Task: estimate the r2SCAN+SOC result for SnCu2S3 (space group Imm2, orthorhombic) (remark: doubtful: it includes the strain energy of another functional's geometry).
Answer: formation energy -0.44 eV/atom
Experimentally, SnCu2S3 (Cc) has a formation enthalpy of -264 kJ/mol, or -0.456 eV per atom (from its formation enthalpy from sulphides).

Q: What does PET-OMat-S (machine-learned potential) give for SnTi3C (space group Pm-3m, cubic)?
A: The formation energy is -0.62 eV/atom.

Q: What does PBEsol give for Cd2Ag2Sr3P4 (space group P-3m1, trigonal)?
A: The formation energy is -0.72 eV/atom.

Task: estimate the MACE-MPA-0 (machine-learned potential) result for Zn2InZr (space group I-4m2, tetragonal).
Answer: formation energy -0.12 eV/atom

Task: estimate the LDA result for Al2Ga2TiO8 (space group C2/m) (remark: doubtful: it includes the strain energy of another functional's geometry).
Answer: formation energy -2.89 eV/atom

Q: What does HSE06 give for Y2In2Se (space group R-3m) (remark: doubtful: it includes the strain energy of another functional's geometry)?
A: The formation energy is -1.04 eV/atom.

Task: estimate the HSE06 result for NiRhIrZr (space group Pmmm, orthorhombic) (remark: doubtful: it includes the strain energy of another functional's geometry).
Answer: formation energy -0.71 eV/atom

Task: estimate the PET-MAD-S 1.6 (machine-learned potential) result for layered perovskite MgRb2F4.
Answer: formation energy -3.39 eV/atom

Q: What does LDA give for PbCdSSe (space group P-6m2, hexagonal)?
A: The formation energy is -0.51 eV/atom.

Task: estimate the r2SCAN result for ordered Hf0.5Zr0.5V5 (space group C2/m, monoclinic).
Answer: formation energy 0.14 eV/atom

Task: estimate the HSE06 result for K2PtP2 (space group Cmcm) (remark: doubtful: it includes the strain energy of another functional's geometry).
Answer: formation energy -0.63 eV/atom

Q: What does LDA give for TiAl3-type Pt3Ta?
A: The formation energy is -0.73 eV/atom.

Task: estimate the r2SCAN+SOC result for Tl2PBi (space group I-42d, tetragonal) (remark: doubtful: it includes the strain energy of another functional's geometry).
Answer: formation energy 0.17 eV/atom

Q: What does AM05 give for In4GaP3Bi2 (space group Imm2) (remark: doubtful: it includes the strain energy of another functional's geometry)?
A: The formation energy is -0.06 eV/atom.

Q: What does LDA give for PNO2F6 (space group Cmmm) (remark: doubtful: it includes the strain energy of another functional's geometry)?
A: The formation energy is -2.06 eV/atom.

Q: What does HSE06 give for Ba2LuBiO6 (space group Fm-3m) (remark: doubtful: it includes the strain energy of another functional's geometry)?
A: The formation energy is -2.46 eV/atom.

Task: estimate the PBEsol result for PtAlO4 (space group Cmmm).
Answer: formation energy -1.57 eV/atom

Q: What does PBEsol give for AgKH2 (space group C2/m, monoclinic)?
A: The formation energy is -0.09 eV/atom.

Q: What does PBEsol give for SnPb2S2Te (space group P-3m1, trigonal)?
A: The formation energy is -0.44 eV/atom.

Task: estimate the HSE06 result for YSeO3F (space group P21/m).
Answer: formation energy -2.50 eV/atom

Task: estimate the r2SCAN result for Mg2TiGeO6 (space group R3).
Answer: formation energy -2.82 eV/atom

Q: What does r2SCAN+SOC give for In2Ga3N4Sb (space group R3m)?
A: The formation energy is -0.10 eV/atom.

Task: estimate the SCAN result for PtZnIn (space group F-43m).
Answer: formation energy -0.55 eV/atom

Q: What does HSE06 give for BaGeN2 (space group P4/nmm, tetragonal)?
A: The formation energy is -0.23 eV/atom.